Computed values

According to r2SCAN, Sc4RhGa3 in Pmm2 has a Vzz at the Rh nucleus of 4.87 ×10²¹ V/m² and a quadrupole asymmetry parameter for rhodium of 0.66.
At the r²SCAN+U level, CeI6KLi2 in No. 146 shows a K 3p orbital occupancy per atom of 6.0, an occupied K 3p band centre relative to the VBM of -12.99 eV, a Ce 5d orbital occupancy per atom of 1.7, a Ce 4f orbital occupancy per atom of 1.2, an occupied Ce 4f band centre relative to the VBM of -0.07 eV and an I 5p orbital occupancy per atom of 5.5.
At the r2SCAN level, Rh4IrPd in P4/mmm shows a real part of the dielectric function at 633 nm of -34 and an imaginary part of the dielectric function at 633 nm of 30.
According to r2SCAN, Mg5Cu in P4/mmm has a Drude plasma frequency of 7.18 eV, a vF,rms of 10.6 ×10⁵ m/s, a figure of merit ρ0λ of 10.6 ×10⁻¹⁶ Ω m², a min. plasma freq. of 6.88 eV, a max. plasma freq. of 7.33 eV and a ρλ along the most favorable axis of 9.98 ×10⁻¹⁶ Ω m².
According to r2SCAN, ordered W0.5Mo0.5Rh2 in No. 12 has a reflectivity at 450 nm of 69 %, a reflectivity at 550 nm of 63 %, a reflectivity at 633 nm of 67 % and a reflectivity at 650 nm of 67 %.
According to HSE06, AlF6LiPd in No. 163 has a theoretical min. direct gap of 4.51 eV.
At the r2SCAN level, Ca5Au2N4 in P4/ncc shows a valence-band separation Ev1 − Ev2 of 0.00 eV.
According to r2SCAN, BMn in No. 63 has a V/N of 8.3 Å3/atom. In experiments on BMn (Pnma), the volume is 8.58 Å³/atom (diffraction).
According to r²SCAN shifted to the HSE06 gap, ZnInGaS4 in I-4 has an ordinary index no at 589 nm (E ⊥ c) of 2.44 and a c-axis refractive index at 589 nm of 2.43.
According to r2SCAN, Ba5In in No. 12 has a volume dependence of the magnetic moment, ∂ln m/∂ln V of 0.15 and an incompressibility K of 9.7 GPa.
According to r2SCAN, PdCu3N in Pm-3m has an ε2^inter(3 eV) of 16 and an ε2^inter(5 eV) of 8.3.
According to r²SCAN+rVV10, Bi4C3Y10 in No. 139 has an Y 4d projected DOS at the Fermi level (states/eV per Y atom) of 0.89, a C 2p projected DOS at the Fermi level (states/eV per C atom) of 0.10, a Bi 6s projected DOS at the Fermi level (states/eV per Bi atom) of 0.024 and a Bi 6p projected DOS at the Fermi level (states/eV per Bi atom) of 0.097.